[HSE06] rock-salt CaTe in Fm-3m, (110) surface, 4.5 Å film: E_vac − E_CBM = 2.3 eV [measured: CaTe (Fm-3m): electron affinity 3.53 eV (temperature dependence of conductivity and thermionic emission)]
[r²SCAN] Ta-W compound TaW, (100)-oriented film, with a thickness of about 8 Å: density of electronic states g(E) within roughly 0.2 eV on either side of the Fermi level = 0.975 states/eV per atom
[PBEsol+D3(BJ)] sodium beryllium oxide (Na2Be2O3) in No. 14, (001) slab, 12.3 Å thin film: E_vac − E_CBM = 1.5 eV
[r²SCAN] tungsten germanide (WGe) in No. 198, (001) slab, 10.0 Å thin film: density of electronic states g(E) within roughly 0.2 eV on either side of the Fermi level = 0.482 states/eV per atom
[PBE] Mg-Ag-In compound Mg6AgIn in No. 123, Mn replacing Mg (Mn_Mg) (next to 4 In and 8 Mg), 1/24 substitution: substitution energy E_sub = 0.8 eV
[PBE0@PBE] Cd2Zn2SeS3 in No. 42: calculated bandgap = 2.8 eV
[PET-OMat-S (machine-learned potential)] tin silicide (SnSi3) in No. 115, neutral Li interstitial (Li_i), Si-rich case, periodic cell with 32 atoms: defect formation energy = -0.1 eV
[PBE] Ge3SiO8 in No. 3, Sb replacing Ge (Sb_Ge) (site 1 of 3), 1/6 substitution: calculated maximum bandgap in the neighbourhood of the Fermi energy = 1.225 eV, calculated energy gap between occupied and unoccupied states = 0.000 eV
[PET-OMat-S (machine-learned potential)] W3GeSi5(010) slab in No. 42, 6.8 Å thin film: γ_surf = 2.1 J m⁻²
[PBE] M-YTaO4: static dielectric constant = 21
[r²SCAN] CaSiGe in No. 160: volumetric mass density = 3.367 g/cm3, mean nearest-neighbour distance = 2.680 Å, average distance from Si to its 3 nearest neighbors = 2.475 Å, average distance from Ge to its 3 nearest neighbors = 2.475 Å
[MACE-MPA-0 (machine-learned potential)] MnFePdNi2Pt3 in No. 38: enthalpy of formation = -0.2 eV/atom